Computed values

Compound, Space group, measured, Functional, Result
C14H10Cl4, P2_1, -, r2SCAN+rVV10, calculated min. direct gap 3.95 eV
Ru2NbAl, P4/mmm, -, DFT-r2SCAN, Vzz(Ru) -4.19 ×10²¹ V/m²; EFG asymmetry parameter η at the Ru site 0.34; Ru NQCC (absolute value) 46.6 MHz; highest nuclear quadrupole resonance frequency of ruthenium 13.7 MHz; Vzz(Nb) -0.92 ×10²¹ V/m²; EFG asymmetry parameter η at the Nb site 0.00
SrLaMnSnO6, P1, -, r2SCAN+U, hole eff. mass (8° from [110]) 0.52 mₑ; hole effective mass perpendicular to that direction 2.1 mₑ
Mn3SiN, Cmcm, -, DFT-r2SCAN, total magnetic moment per atom 0.0 μB per atom
Ba2FePdO6, Fm-3m, -, r2SCAN+U, shear modulus G 77.8 GPa; modulus of elasticity 200 GPa; Poisson ratio (ν) 0.28; density ρ 6.84 g/cm^3; bulk modulus B 153 GPa; universal elastic anisotropy index 0.23
ScAlTe3, Ama2, -, r2SCAN+rVV10, in-plane electron effective mass 0.49 mₑ; density of states effective mass for electrons 1.7 mₑ; conduction-band effective DOS at 300 K 5.4e+19 cm^-3; E_CB2 − E_CB1 0.00 eV; mh 0.38 mₑ; intralayer hole effective mass 0.27 mₑ
Pa2NpO6, P-3m1, -, r2SCAN+U, Pa 6d electron count per atom (filled states) 1.4; Pa 6d-band center vs. EF (occupied states) -6.74 eV; Pa 5f electron count per atom (filled states) 1.6; Pa 5f-band center vs. EF (occupied states) -3.75 eV; Np 6d electron count per atom (filled states) 1.1; Np 6d-band center vs. EF (occupied states) -6.00 eV
AuIn2, P2_1/m, AuIn2 (Fm-3m): volume 22.91 Å³/atom (diffraction), DFT-r2SCAN, volume per atom 22 Å3/atom
Sr3Zn2In3, Cmcm, -, DFT-r2SCAN, mean Bader atomic volume of strontium 21.9 Å³; mean Bader atomic volume of zinc 26.2 Å³; mean Bader atomic volume of indium 37.6 Å³
Li3Mn3Ti2O10, P-1, -, r2SCAN+U, hole effective mass mh* at 9° from [010] 1.5 mₑ; mh* (11° from c*) 7.8 mₑ; mh* (14° from a) 22 mₑ
HfCuSi, P4/nmm, -, DFT-r2SCAN, Vzz(Cu) -0.63 ×10²¹ V/m²; EFG asymmetry parameter η at the Cu site 0.00; Cu NQCC (absolute value) 3.36 MHz; highest nuclear quadrupole resonance frequency of copper 1.68 MHz; Vzz(Si) 1.14 ×10²¹ V/m²; EFG asymmetry parameter η at the Si site 0.00
CuAu6Al, I4/mmm, -, DFT-r2SCAN, plasma frequency 7.05 eV; RMS Fermi velocity 11.5 ×10⁵ m/s; product of resistivity and mean free path 12.1 ×10⁻¹⁶ Ω m²; minimum plasma frequency 5.92 eV; largest principal plasma frequency 7.55 eV; product of bulk resistivity and mean free path (ρ0λ) along the optimal axis 10.6 ×10⁻¹⁶ Ω m²